Calculated properties

According to HSE06, Bi2TaVO8 [I-4m2] (1 + 1 superlattice) has an average volume per atom of 15.0 Å^3/atom.
At the PBEsol level, ordered AlSb0.5As0.5 [P-6m2, no. 187] (3 + 3 superlattice) shows an average volume per atom of 20.5 Å^3/atom.
According to SCAN, TaZrInAl [P4mm] has an average volume per atom of 18.9 Å^3/atom.
According to PBEsol, IrAl5 [P4/mmm] has an average volume per atom of 15.5 Å^3/atom.
According to r2SCAN, Zr8NiPtAlGa [P422, no. 89] (1 + 1 superlattice) has an average volume per atom of 20.0 Å^3/atom.
According to PBEsol, ordered Li2Si0.5Ge0.5Te3 [Pmm2, no. 25] (2 + 2 superlattice) has an average volume per atom of 29.2 Å^3/atom.
At the r2SCAN level, ordered TlAgSe0.5S0.5 [P2_1/m, no. 11] (2 + 2 superlattice) shows an average volume per atom of 24.9 Å^3/atom.
At the HSE06 level, Al2Te3 [I4_1md, no. 109] shows an average volume per atom of 35.9 Å^3/atom.
According to PET-OMat-S (machine-learned potential), ordered InAs0.5P0.5 [Cm, no. 8] has an average volume per atom of 28.0 Å^3/atom.
At the SCAN level, ordered Cd0.5Hg0.5Se [P-4m2, no. 115] (2 + 2 superlattice) shows an average volume per atom of 28.9 Å^3/atom.
At the HSE06 level, HfTiWAl2Ga [P2/m] (2 + 2 superlattice) shows an average volume per atom of 16.7 Å^3/atom.
At the SevenNet-l3i5 (machine-learned potential) level, ordered ScHf2As0.5P0.5 [C2/m, no. 12] (2 + 2 superlattice) shows an average volume per atom of 20.2 Å^3/atom.
According to PET-MAD-S 1.6 (machine-learned potential), BaAgBi [P6_3/mmc, no. 194] has an average volume per atom of 33.4 Å^3/atom. In experiments on it, the volume is 32.17 Å³/atom (293 K, diffraction).
According to r2SCAN, Mo2W2Ir2PtAg [Pmm2, no. 25] (1 + 1 superlattice) has an average volume per atom of 15.2 Å^3/atom.
At the r2SCAN level, Li2Se2AsPS2 [Pm] (1 + 1 superlattice) shows an average volume per atom of 20.1 Å^3/atom.
According to EAM (force field), Co8NiPd [Pmmn, no. 59] (2 + 2 superlattice) has an average volume per atom of 11.6 Å^3/atom.
According to MACE-MPA-0 (machine-learned potential), Ti4Cu3Ni3 [Cmme, no. 67] (2 + 2 superlattice) has an average volume per atom of 13.6 Å^3/atom.
At the SevenNet-0 (machine-learned potential) level, LaYIr2Zn [Pmmm, no. 47] (1 + 1 superlattice) shows an average volume per atom of 21.5 Å^3/atom.
According to Stillinger-Weber (force field), hexagonal CdS has an average volume per atom of 24.8 Å^3/atom. When it is measured, the volume is 25.12 Å³/atom (diffraction).
At the PBEsol level, Sr3CaCuAgSb2 [Pm] (2 + 2 superlattice) shows an average volume per atom of 28.4 Å^3/atom.
At the optB88-vdW level, Ir4In3Pb3 [P2/m, no. 10] (1 + 1 superlattice) shows an average volume per atom of 21.9 Å^3/atom.
At the PET-OMAD-S (machine-learned potential) level, IrSiP [Pmn2_1, no. 31] shows an average volume per atom of 14.9 Å^3/atom.
At the r2SCAN level, TiNbCu4Al2 [P4/mmm, no. 123] (2 + 2 superlattice) shows an average volume per atom of 13.7 Å^3/atom.
At the HSE06 level, Ba2CuAgSb2 [P-3m1, no. 164] (2 + 2 superlattice) shows an average volume per atom of 30.8 Å^3/atom.